| formula | symmetry | system | experiment | theory | remark | atomic volume [Å³/atom] |
|---|---|---|---|---|---|---|
| CdGeMg2O4 | Pmm2 | - | - | rev-vdW-DF2 | - | 14 |
| MgLa$_3$N | #47 | - | - | HSE | - | 28 |
| SeO$_3$ | #63 | at a pressure of 1 GPa | SeO3 (P-421c) at ambient pressure: volume 15.32 Å³/atom (diffraction) | HSE06+D3 | - | 19 |
| Hf$_2$Sn$_3$S$_6$Se$_4$ | #156 | at a pressure of 2 GPa | - | HSE06+D3 | - | 23 |
| ScCu$_2$O$_4$ | #88 | - | - | MACE-MPA-0 (machine-learned potential) | - | 10 |
| Ag3Cu3Al | R3m | - | - | r²SCAN | - | 15 |
| Rh$_2$Co | #12 | uniaxially strained by -1.5% along [010] | - | GGA-PBEsol | - | 13 |
| Ba$_4$Pd$_4$Li$_3$CuZn$_4$ | #160 | - | - | r²SCAN | - | 24 |
| Pt$_6$Ga$_8$Si | #148 | - | - | GGA-PBEsol | - | 16 |
| MgHg$_3$S$_2$Se$_2$ | #160 | - | - | PET-MAD-S 1.6 (machine-learned potential) | - | 22 |
| C$_6$H$_4$F$_8$N$_2$O$_6$ | #2 | uniaxially strained by -1% along [100] | unstrained C6H4F8N2O6 (P-1): volume 11.69 Å³/atom (293 K, diffraction) | HSE06+D3 | - | 11 |
| Ni$_4$CuAgIn$_6$ | #10 | - | - | PET-OMat-S (machine-learned potential) | - | 19 |
| TaVCo2 | P21/m | - | - | PET-MAD-S 1.6 (machine-learned potential) | - | 13 |
| SrMoSe3 | Pm-3m | - | - | GGA-PBEsol | - | 24 |
| TaTiNb$_5$Pd | #71 | uniaxially strained by +1.2% along [100] | - | BEEF-vdW | - | 18 |
| Sc$_2$IrCoGa$_4$ | #38 | - | - | GGA-PBEsol | - | 16 |
| Ba$_2$FeGaO$_5$ | #46 | - | - | PBE+U | - | 15 |
| Ti$_4$AgAl$_5$ | #123 | - | - | r²SCAN | - | 16 |
| ZrIr | #123 | - | ZrIr (Pm-3m): volume 18.26 Å³/atom (diffraction) | SCAN | - | 17 |
| HfTaSeTe$_3$ | #6 | +2% equibiaxial strain in (001) | - | rVV10 | - | 29 |
| ScAgLiAl | #216 | - | - | GGA-PBEsol | - | 16 |
| Sc$_5$FePd$_4$ | #123 | - | - | SevenNet-l3i5 (machine-learned potential) | - | 18 |
| Sn$_3$Sb$_2$Se$_3$Te$_3$ | #12 | - | - | GGA-PBEsol | - | 29 |
| In$_3$GaAl$_2$Sb$_6$ | #25 | - | - | r²SCAN | - | 32 |
| SiCl$_3$ | #148 | - | - | PET-OMat-S+D3(BJ) (machine-learned potential) | - | 29 |
| LaSO | #64 | -2.4% equibiaxial strain in (010) | unstrained LaSO (Cmce): volume 19.43 Å³/atom (diffraction) | r²SCAN | - | 19 |
| Sn$_4$Se$_3$Te | #65 | +1.2% equibiaxial strain in (010) | - | r²SCAN | - | 29 |
| Cs$_2$HfI$_3$Cl$_3$ | #42 | - | - | HSE | doubtful: two programs disagree under PBEsol | 42 |
| nickeline (NiAs) | - | +3% equibiaxial strain in (10$\bar{1}$0) | unstrained NiAs (P63/mmc): volume 14.07 Å³/atom (diffraction) | revTPSS | - | 14 |
| FePb2C6P6 | P-3 | - | - | rVV10 | - | 23 |
| Ge6SnSi3C6 | Pm | -1% biaxial strain in the (001) plane | - | r²SCAN | - | 14 |
| Ti$_2$Sn | #194 | uniaxially strained by -3% along [11$\bar{2}$0] | unstrained Ti2Sn (P63/mmc): volume 17.81 Å³/atom (diffraction) | HSE | - | 18 |